Calculated properties

Ti2PtPdSi4 (space group Pm), -2.4% biaxial strain in the (100) plane; rVV10; volume: 16.1 Å³ per atom
moncheite (PtTe<sub>2</sub>); rev-vdW-DF2; volume: 25.0 Å³ per atom [experiment: volume 24.43 Å³/atom (diffraction)]
CuAu-ordered Ga<sub>2</sub>PAs (space group P-4m2, no. 115), +1% uniaxial strain along [001]; PBE+D3(BJ); volume: 21.7 Å³ per atom
MnPdCoPt<sub>5</sub> (space group Pmm2, no. 25); PW91; volume: 14.9 Å³ per atom
FeCoPt (space group C2/m, no. 12); PBEsol; volume: 12.6 Å³ per atom
WTi<sub>3</sub>C<sub>4</sub> (space group R-3m, no. 166), +0.8% biaxial strain in the (10-10) plane; PBEsol; volume: 10.1 Å³ per atom
La<sub>2</sub>AlGaO<sub>6</sub> (space group R-3, no. 148), at 20 GPa; MACE-MPA-0 (machine-learned potential); volume: 10.6 Å³ per atom
cubic SnTe; PBE+SOC; volume: 33.4 Å³ per atom [experiment: volume 31.55 Å³/atom (diffraction)]
ZrSiO<sub>4</sub> (space group I4<sub>1</sub>/amd, no. 141), +1.5% biaxial strain in the (100) plane; PBEsol; volume: 11.2 Å³ per atom [experiment: unstrained ZrSiO4 (I41/amd): volume 10.94 Å³/atom (diffraction)]
VW<sub>2</sub> (space group Fmmm, no. 69), -1.6% biaxial strain in the (001) plane; MACE-MPA-0 (machine-learned potential); volume: 15.2 Å³ per atom
WMoN2 (space group P-3m1), +1% biaxial strain in the (0001) plane; PET-OMat-S (machine-learned potential); volume: 10.3 Å³ per atom
NbWS<sub>4</sub> (space group P-6m2, no. 187), +0.5% biaxial strain in the (0001) plane; PBE+D3(BJ); volume: 18.2 Å³ per atom
La<sub>5</sub>YO<sub>9</sub> (space group R3, no. 146); PBE; volume: 16.1 Å³ per atom
GaAl<sub>3</sub>O<sub>6</sub> (space group Cm, no. 8); PBE; volume: 10.0 Å³ per atom
Bi-I, at 1.5 GPa; SevenNet-l3i5 (machine-learned potential); volume: 35.6 Å³ per atom [experiment: Bi (R-3m) at ambient pressure: volume 34.99 Å³/atom (4 K, diffraction)]
MgZnO<sub>2</sub> (space group Cm, no. 8), Cm order with 56% unlike pairs; PBE; volume: 12.3 Å³ per atom